InVO4 (Cmmm, no. 65) | PBEsol | ΔE_f: -2.0 eV atom⁻¹
K2FeGaF7 (Imma, no. 74) | PBE+U | ΔE_f: -3.0 eV atom⁻¹
PdPt2Ni3Si6 (P4mm, no. 99) | SevenNet-l3i5 (machine-learned potential) | ΔE_f: -0.5 eV atom⁻¹
ordered Al0.5In0.5N (P3m1, no. 156) | RPBE | ΔE_f: -0.4 eV atom⁻¹
MgCdZnO3 (P1, no. 1), P1 site ordering, fraction of unlike pairs = 53% | SevenNet-l3i5 (machine-learned potential) | ΔE_f: -1.7 eV atom⁻¹
hexagonal InN | PBE+D4 (remark: doubtful: it includes the strain energy of another functional's geometry) | ΔE_f: 0.0 eV atom⁻¹ [measured: formation enthalpy = -4.8 kcal/mol (298 K)]
Ta2NbPC2 (Pm, no. 6) | r²SCAN (remark: doubtful: it includes the strain energy of another functional's geometry) | ΔE_f: -0.3 eV atom⁻¹
ordered Si0.5Sn0.5 (P6_3mc, no. 186) | SevenNet-0 (machine-learned potential) | ΔE_f: 0.2 eV atom⁻¹
NiSnSb2 (R3m, no. 160) | LAK (remark: doubtful: it includes the strain energy of another functional's geometry) | ΔE_f: 0.2 eV atom⁻¹
CdZn4O5 (Cm) | vdW-DF (remark: doubtful: it includes the strain energy of another functional's geometry) | ΔE_f: -1.5 eV atom⁻¹
Ag3Sb (Pmm2, no. 25) | PBEsol | ΔE_f: 0.1 eV atom⁻¹ [measured: formation enthalpy = -0.5199 kJ/mol (powder, EMF)]
GeSiC2 (P3m1) | LDA | ΔE_f: 0.1 eV atom⁻¹
MgNiPCl (I-4m2, no. 119) | MACE-MPA-0 (machine-learned potential) | ΔE_f: -0.5 eV atom⁻¹
Pr3Ni3Bi4 (I-43d, no. 220) | PBE | ΔE_f: -0.6 eV atom⁻¹
Ba2InPO6 (P4/mmm, no. 123) | PBEsol | ΔE_f: -2.2 eV atom⁻¹
Al3NP2 (P3m1, no. 156) | PBE+D3 (remark: doubtful: it includes the strain energy of another functional's geometry) | ΔE_f: -0.6 eV atom⁻¹